1. FeCo2Sn3 (Cmmm, #65): MACE-MPA-0 (machine-learned potential) bulk modulus B_0 118 GPa
2. Zr2Nb2WRe (C2/m): SevenNet-l3i5 (machine-learned potential) bulk modulus B_0 193 GPa
3. orthorhombic GeSe: rVV10 bulk modulus B_0 28 GPa; vs experiment: bulk modulus 37.9 GPa
4. B2 TiOs (Pm-3m, #221): PET-OMat-S (machine-learned potential) bulk modulus B_0 243 GPa
5. MgZnHf2O6 (R3, #146): r2SCAN+rVV10 bulk modulus B_0 171 GPa
6. 3C-Ag: PW91 bulk modulus B_0 92 GPa; vs experiment: bulk modulus 100.7 GPa (298 K, isothermal)
7. ordered Ta0.5Nb0.5As (Imm2, #44): PET-OMat-S (machine-learned potential) bulk modulus B_0 168 GPa
8. Zn3VN3 (P63/mmc): PET-OMAD-S (machine-learned potential) bulk modulus B_0 120 GPa
9. B4PAsSb2 (P3m1, #156): GGA-PBEsol bulk modulus B_0 125 GPa
10. ordered Sn0.5Si0.5O2 (P2_1, #4): MACE-MPA-0 (machine-learned potential) bulk modulus B_0 32 GPa
11. HfSiC2 (P3m1, #156): PET-OMat-S (machine-learned potential) bulk modulus B_0 162 GPa
12. Al2AsBi (P3m1): r²SCAN bulk modulus B_0 57 GPa
13. GaB3P4 (P-43m, #215): PET-OMAD-S (machine-learned potential) bulk modulus B_0 136 GPa
14. Ti2CuAl (P4/mmm): PET-OMAD-S (machine-learned potential) bulk modulus B_0 112 GPa
15. Cu2STe (Cm): MACE-MPA-0 (machine-learned potential) (remark: doubtful) bulk modulus B_0 59 GPa
16. YInSiGeO7 (P1, #1): MACE-MPA-0 (machine-learned potential) bulk modulus B_0 126 GPa